Calculated properties

Nb5Te4 in No. 87 (+1% [001] uniaxial strain) was studied in PET-OMat-S (machine-learned potential), where its V/N equals 22.8 A^3/atom. In the lab, unstrained Nb5Te4 (I4/m) shows a volume of 21.63 Å³/atom (diffraction).